First-principles data

Measurements on CdTe (F-43m) find a band gap of 1.56 eV (0 K). According to DD-RSH-CAM, CdTe [P42/mnm] has a theoretical smallest direct gap of 1.694 eV.

According to rSCAN, CrPt3Se8 [C2/m] has a density of states within about 0.4 eV of the Fermi level of 0.227 states/eV per atom, a spin polarisation near the Fermi level of 11.24 % and a largest spin moment on one atom of 3.025 μB.

At the r2SCAN+rVV10 level, SnNi4S4 [I-42m] shows a formation energy of -0.18 eV/atom.

According to DFT (PBEsol), ordered TiTa0.5Nb0.5CoAl5 [I4/mmm] has a bulk modulus of 136 GPa.

Experiment gives unstrained CV2 (Pbcn) a volume of 10.99 Å³/atom (diffraction). According to DFT (r2SCAN), alpha-CV2 (uniaxially strained by -2% along [100]) has a volume of 10.7 Å³/atom.

According to hybrid DFT (HSE06), TiRhCo2 [P4/mmm] has a theoretical band gap of 0.00 eV.

At the HSE06+D3 level, H3PO4 [Cm] (P = 2 GPa) shows an electron effective mass of 0.50 m_e.

According to DFT (LDA), Fe6GaTl [P4/mmm] (+1.5% biaxial (001) strain at constant perpendicular cell length) has an energy relative to the unstrained cell of 6.649 meV/atom and a mean in-plane stress, positive in tension of 5.796 GPa.

According to DFT (PBEsol), Cu2ZnGeS4 [Ama2] has a volume of 18.2 Å³/atom.

According to EAM (force field), Ti4CuAl [P4/mmm] (-1.5% biaxial strain in the (110) plane) has an energy relative to the unstrained cell of 3.299 meV/atom and a mean in-plane stress, positive in tension of -2.206 GPa.

Measurements on CuInTe2 (I-42d) find a band gap of 0.95 eV. According to hybrid DFT (HSE06), chalcopyrite CuInTe2 has a theoretical band gap of 1.03 eV.

At the DFT (PBEsol) level, ordered Ge1.75Si0.25C [P3m1] shows a bulk modulus of 110 GPa.